First-principles data

[r2SCAN+D3(BJ)] In3AlSe3S (space group P1): atomic volume = 27.5 Å³/atom
[r²SCAN] lead tin sulfide (Pb3SnS4) (space group P2_1/m), lithium substituting for lead (LiPb) (site 2 of 3), site fraction 1/12: calculated largest spacing between adjacent energy levels near the Fermi level = 0.308 eV, calculated gap between the highest occupied and lowest unoccupied levels = 0.000 eV
[rSCAN] WMoO6 (space group Pm), Cl substituting for O (site 1 of 6), 1 in 24 (remark: doubtful: the moment doesn't fit the electron count, so bands are partly filled on this k-mesh): total spin moment per cell = 0.774 μB, maximum site-projected spin moment = 0.226 μB
[r²SCAN] GaAl3As2SbP (space group Pm) (remark: doubtful): average electron effective mass = 0.24 m₀
[GGA-PBEsol] TaCo4Al5 (space group P4/mmm), (101) surface, 5.6 Å film: surface energy = 2.85 J/m²
[HSE] barium osmium rhodium oxide (Ba2OsRhO6) (space group R-3) (remark: doubtful): calculated bandgap = 1.04 eV
[r²SCAN] AgSbS2 (space group P2/c), (010) surface, 11.4 Å film: conduction band minimum below the vacuum level = 3.65 eV
[GGA-PBEsol] TiNbVSn intermetallic (space group F-43m): atomic volume = 16.5 Å³/atom
[SevenNet-l3i5 (machine-learned potential)] Ta4Nb4Cr12CoNi3 (space group C2/m): Voigt–Reuss–Hill shear modulus = 63.89 GPa, isotropic Young's modulus in the Voigt–Reuss–Hill (VRH) scheme = 174.0 GPa, largest normal-mode wavenumber at the simulation cell's Brillouin-zone center = 348.6 cm-1, mixing energy relative to TaNbCr3Co and TaNbCr3Ni in the P2/m structure = 0.982 meV/atom, Poisson's ratio from the Hill-averaged bulk and shear moduli = 0.362, polycrystalline longitudinal elastic wave velocity v_l = 5.467 km s⁻¹
[DFT-LDA] calcium tin oxide(110) surface (space group Cmcm), 12.0 Å thick film: ionization potential (IP) = 5.93 eV [expt.: CaSnO3 (Pnma): ionisation energy = 8.305 eV (film, 12 nm, in situ UPS)]
[GGA-PBEsol] Sr2IrCuO6 (space group I4/m) (remark: not the ground state): atomic volume = 12.1 Å³/atom
[HISS] BaAg2InSe4 (space group I-42m), (100) surface, 10.8 Å film: DOS within ~0.2 eV of E_F = 0.382 states/eV per atom
[r²SCAN] TiW6 intermetallic (space group R-3), (11-20) surface, 11.8 Å thick film: DOS within ~0.2 eV of E_F = 0.698 states/eV per atom
[BEEF-vdW] scheelite-type BaWO4 (space group I41/a), Hf substituting for W, 1 in 4: total spin moment per cell = 2 μB, maximum site-projected spin moment = 0.531 μB
[HSE] mercury antimonide (HgSb2) (space group I4_1/amd), (110) surface, 6.2 Å thick film (remark: doubtful: it includes the strain energy of another functional's geometry): surface energy = 0.50 J/m²
[GGA-PBEsol] Ag4Zn2Ga5 (space group C2/m): DOS within ~0.4 eV of E_F = 0.308 states/eV per atom